Simulation summary

Formula, Symmetry, Case, observed, Functional, Volume [Å³ per atom]
SiH8, "I-4m2, no. 119", external pressure of 2 GPa, -, r²SCAN+D3(BJ), 9
Cd2SeTe, P3m1, -, -, PET-MAD-S 1.6+D3(BJ) (machine-learned potential), 31
Fe3NiN4, "P-43m, no. 215", -, -, PBEsol, 9
BaZnCd6, "P4/mmm, no. 123", +1% isotropic strain within the (110) plane, -, HSE06, 27
Al8P5As3, "Amm2, no. 38", "54% unlike-species pairs, Amm2 ordering", -, GFN1-xTB (tight binding), 21
Ni5Al3, Cmmm, -, -, SG4, 11
Nb2MoAl, "P4/mmm, no. 123", -, -, PET-MAD-S 1.6 (machine-learned potential), 17
CCl3F3Si, "C2/m, no. 12", external pressure of 6 GPa, CCl3F3Si (C2/m) at ambient pressure: volume 21.24 Å³/atom (diffraction), PET-MAD-S 1.6+D3(BJ) (machine-learned potential), 16
Li3SbTe4, "Cmmm, no. 65", -, -, r2SCAN, 26
Nb4Ru5Pt, "C2/m, no. 12", -, -, BEEF-vdW, 16
AgZrBi2Te4, "P2/m, no. 10", external pressure of 2 GPa, -, PBEsol, 27
Pb2CdZnSe4, "Pm, no. 6", -, -, PET-MAD-S 1.6 (machine-learned potential), 32
CaTiO3, "I4/m, no. 87", -, CaTiO3 (Pnma): volume 11.18 Å³/atom (diffraction), MACE-MPA-0 (machine-learned potential), 15
Co5Pd3, "R3m, no. 160", -, -, PET-OMat-S (machine-learned potential), 13
InGa6Sb7, "R3m, no. 160", -, -, r2SCAN, 30
TaGe, "Fm-3m, no. 225", -, -, HSE06, 18